At the r²SCAN level, the (10-10) surface of NiAs-type SnCu (space group P63/mmc) (14.2 Å film) shows an E$_{vac}$ − E$_F$ of 4.42 eV.

In the lab, Ni3Sn4 (C2/m) shows a volume of 17.86 Å³/atom (diffraction). At the LDA level, Ni$_3$Sn$_4$ (space group C2/m, no. 12) shows a volume per atom of 17.0 Å³ per atom.

According to GGA-PBE, the (100) surface of TaWN2 (space group Imm2) (5.8 Å film) has an E$_{surf}$ of 2.33 J/m^2.

According to GGA-PBEsol, Ag at the Cu position ($\mathrm{Ag_{Cu}}$) in SnCuPF (space group P4/mmm, no. 123) (doped with 25% silver) has a near-Fermi-level density of states (DOS, window half-width ≈ 0.4 eV) of 0.162 states/eV per atom.

At the GGA-PBEsol level, the (100) surface of WMo (space group Cmmm) (7.9 Å film) (remark: doubtful: it includes the strain energy of another functional's geometry) shows an E$_{surf}$ of 4.01 J/m^2.

According to rev-vdW-DF2, I at the Se position ($\mathrm{I_{Se}}$) (next to 3 Mo) in TiMoSe$_4$ (space group P$\bar{6}$m2, no. 187) (1 of 16 replaced) has a near-Fermi-level density of states (DOS, window half-width ≈ 0.4 eV) of 0.274 states/eV per atom.

At the revPBE level, HfZrNbN$_3$ (space group Imm2, no. 44) (remark: doubtful: it includes the strain energy of another functional's geometry) shows an enthalpy of formation of -1.54 eV per atom.

According to GGA-PBE, a neutral Ga vacancy in spinel MgGa2O4 (space group Fd-3m) (28-atom cell, from the pure elements) has a formation energy E$_f$ of 8.85 eV.

At the r2SCAN+rVV10 level, SnPbGe$_2$Se$_4$ (space group Pm, no. 6) (remark: doubtful: the cell and its end members may not have kept one structure) shows a mixing energy relative to SnGeSe$_2$ and PbGeSe$_2$ in the P21/m structure of -3.874 meV/atom.

In experiments on Cd0.5Zn0.5S0.5Se0.5 (wurtzite, P63mc), the band gap is 2.43 eV (film, 300 K, optical transmission). According to PBE0@PBE, CdZnSSe (11$\bar{2}$0) (space group P3m1, no. 156) (slab thickness = 4.1 Å) has a calculated band gap of 4.17 eV.

According to GGA-PBE, a neutral Si-site vacancy ($\mathrm{V_{Si}}$) in SnPb$_2$SiGe$_4$ (space group Amm2, no. 38) (simulation box of 32 atoms) has an average outward relaxation of the first-neighbor shell around the defect of -0.613 Å and a maximum change in position of a host atom of 1.052 Å.

At the GGA-PBE level, BeZnS$_2$ (space group P3m1, no. 156) ((0001) biaxial strain, ε$_∥$ = -3%) shows a cell length a of 3.531 Å and a lattice parameter c of 6.112 Å.

According to rSCAN, Sb at the As position ($\mathrm{Sb_{As}}$) (site 2 of 3) in GaAl$_5$P$_3$As$_3$ (space group P1, no. 1) (1 of 6 replaced) (remark: doubtful: it includes the strain energy of another functional's geometry) has a substitution energy E$_{sub}$ of 0.97 eV.

At the optB88-vdW level, NbVW$_2$S$_7$Se (space group Pm, no. 6) shows a volume per atom of 18.9 Å³ per atom.

According to GGA-PBE, a neutral N vacancy (site 1 of 4) in Ge3Si3N8 (space group C2) (28-atom cell) (remark: doubtful: the moment doesn't fit the electron count, so bands are partly filled on this k-mesh) has a net spin magnetisation per cell of 0.882 μB and a maximum local spin moment of 0.208 μB.

At the r2SCAN+rVV10 level, a 2D sheet of Bi$_2$InSbTe$_3$Se$_3$ (space group Cm, no. 8) (2L) (remark: doubtful) shows an E$_{vac}$ − E$_{CBM}$ of 4.72 eV.

At the GGA-PBE level, SnSi$_3$C$_4$ (11$\bar{2}$0) (space group P3m1, no. 156) (slab thickness = 6.4 Å) shows an E$_{vac}$ − E$_{VBM}$ of 5.06 eV.

According to PBE+D3(BJ), WTaS$_3$Se (space group Pm, no. 6) has a volume per atom of 18.8 Å³ per atom.

According to LDA, the (110) facet of TaTe$_4$ (tantalum tetratelluride) (space group P4/mcc, no. 124) (slab thickness = 9.2 Å) has an E$_{vac}$ − E$_F$ of 4.21 eV.

According to revPBE, the (110) surface of YPtZn (space group I4mm) (7.5 Å film) (remark: doubtful: it includes the strain energy of another functional's geometry) has an E$_{surf}$ of 0.90 J/m^2.

According to PBE+D3(BJ), GaBP$_2$ (space group P3m1, no. 156) has a CBM effective mass of 0.32 m₀.

At the GGA-PBEsol level, Zr$_6$C$_5$N (space group P$\bar{3}$1m, no. 162) (remark: doubtful) shows a mixing energy relative to ZrN and ZrC in the P63/mmc structure of 15.49 meV/atom.

As measured, NiBr2 (R-3m) has a band gap of 3.5 eV (single crystal, 100 K, photoconductivity). At the r²SCAN level, NiBr$_2$ (nickel bromide) (space group R$\bar{3}$m, no. 166) shows a calculated band gap of 1.67 eV.

Experimentally, Zr6FeTe2 (P-62m) has a = 7.752, c = 3.626 Å (single crystal, single-crystal diffraction). At the r²SCAN level, Zr$_6$FeTe$_2$ (space group P$\bar{6}$2m, no. 189) shows a cell length a of 7.811 Å, a lattice parameter c of 3.605 Å, a ρ$_{calc}$ of 7.483 g/cm3, an average distance from each atom to its closest neighbor of 2.808 Å and an average distance from Te to its 9 nearest neighbors of 3.003 Å.